Calculated properties

With r2SCAN+rVV10, we obtain for chalcopyrite manganese germanium diarsenide a Mn spin moment of 4.06 μ_B.
Calculations on Heusler Mn2VGa (space group Fm-3m) with vdW-DF-cx yield a Mn spin moment of 1.31 μ_B and a V spin moment of 0.66 μ_B. As measured, it has an ordered moment of 1.28 μB (for Mn, with roughly 8% anti-site disorder, at 6 K, by neutron diffraction) and an ordered moment of 0.71 μB (for V, 295 K, neutron diffraction at room temperature).